| formula | space group | case | theory | cell volume per atom [Å³/atom] | observed |
|---|---|---|---|---|---|
| AgSbAs2 | I-42d, No. 122 | - | MACE-MPA-0 (machine-learned potential) | 28 | - |
| Ag2Y3La | P4/mmm, No. 123 | - | r2SCAN | 28 | - |
| Li2Na2Cs4TeSe3 | Fmm2, No. 42 | at 1.5 gigapascals | PBEsol | 30 | - |
| Al2Ir | Immm, No. 71 | - | LDA | 14 | - |
| Pb2RhRuBa2 | P-4m2, No. 115 | - | BEEF-vdW | 31 | - |
| Li5AgSb2O8 | P-4 | - | PBEsol | 12 | - |
| IrFe3N | Pm-3m, No. 221 | - | PBEsol | 11 | - |
| 27R-carborundum | R3m, No. 160 | uniaxial strain ∥ [1-100]: +1.5% | MEAM (force field) | 10 | unstrained SiC (27-layer polytype, R3m): volume = 10.34 Å³/atom (diffraction) |